DFT results

Q: What does r2SCAN+D3(BJ) give for the Al1 Lu1 Mg1 O4(11-20) surface (R3m) (6.7 Å thick film)?
A: The ionization potential is 5.74 eV.

Task: estimate the DFT (LDA) result for the C1 Ge1 Si2(1 1 0) surface (Fmm2) (13.0 Å thick film).
Answer: ionization potential 4.91 eV

Q: What does hybrid DFT (HSE06) give for the (010) surface of IrSbS (Pca21) (18.1 Å film)?
A: The ionization potential is 5.21 eV.

Q: What does r2SCAN+D3(BJ) give for the scandium(III) selenide(0 0 1) surface (Fddd) (22.8 Å thick film)?
A: The ionization potential is 5.47 eV.

Q: What does DFT (PBEsol) give for the (010) surface of RbK2Cl3 (Immm) (6.4 Å film)?
A: The ionization potential is 6.15 eV.

Task: estimate the r2SCAN+D3(BJ) result for the gallium monoxide(0 1 0) surface (Immm) (4.0 Å thick film).
Answer: ionization potential 5.86 eV

Q: What does HISS give for the Al2 Ca1 Se4(1 0 0) surface (I422) (3.7 Å thick film)?
A: The ionization potential is 6.89 eV.

Task: estimate the DFT (PBEsol) result for the (100) surface of BaYNO (Pca21) (3.6 Å film).
Answer: ionization potential 2.56 eV

Task: estimate the DFT (PBEsol) result for the (110) surface of cubic BAs (F-43m) (11.8 Å film).
Answer: ionization potential 5.12 eV

Q: What does DFT (PBEsol) give for the strontium stannate(1 1 0) surface (Cmcm) (12.2 Å thick film)?
A: The ionization potential is 4.97 eV.
Experiment gives SrSnO3 (Pnma) an ionisation energy of 7.923 eV (film, 11 nm, in situ UPS).

Task: estimate the MS-B86bl result for the Li1 Na1 Te2 Zn1(11-20) surface (P3m1) (11.0 Å thick film).
Answer: ionization potential 4.89 eV

Q: What does r2SCAN+D4 give for the B2 Ga1 P2 Sb1(11-20) surface (P3m1) (3.6 Å thick film)?
A: The ionization potential is 5.53 eV.

Task: estimate the PBEsol+D3 result for the (010) surface of Ag2ZnIn2S5 (Cm) (6.0 Å film).
Answer: ionization potential 4.92 eV

Q: What does r2SCAN+D4 give for a sheet of S1 Sb4 Se5 (remark: doubtful)?
A: The ionization potential is 5.36 eV.

Q: What does vdW-DF2 give for the Cl6 Cs1 In1 Mn1(11-20) surface (P312) (6.5 Å thick film)?
A: The ionization potential is 6.46 eV.

Q: What does HISS give for the (11-20) surface of MgZn2P2 (P-3m1) (9.8 Å film)?
A: The ionization potential is 5.13 eV.

Q: What does HLE16 give for the As1 In5 P4(1 0 0) surface (I-4) (9.3 Å thick film)?
A: The ionization potential is 5.36 eV.

Task: estimate the hybrid DFT (HSE06) result for the Bi1 K1 Te2(11-20) surface (R-3m) (4.5 Å thick film).
Answer: ionization potential 4.87 eV

Task: estimate the HSE06+D3 result for a sheet of Hf2 S4 Se2 Zr1 (Cm) (1L).
Answer: ionization potential 6.51 eV

Q: What does DFT (r2SCAN) give for the (11-20) surface of TiMo2SiC4 (P3m1) (6.6 Å film)?
A: The ionization potential is 4.28 eV.

Task: estimate the hybrid DFT (HSE06) result for the lutetium orthovanadate(0 0 1) surface (P2/c) (5.1 Å thick film).
Answer: ionization potential 8.57 eV

Task: estimate the r2SCAN+rVV10 result for the O4 V1 W1(1 0 0) surface (Pmn21) (5.6 Å thick film).
Answer: ionization potential 4.45 eV

Q: What does DFT (PBEsol) give for N_{O} (1-fold site) in a sheet of zirconium tungstate (1-in-24 replacement)?
A: The ionization potential is 7.81 eV.

Q: What does hybrid DFT (HSE06) give for the Ba1 Bi2 O6(10-11) surface (P-31m) (3.7 Å thick film)?
A: The ionization potential is 7.57 eV.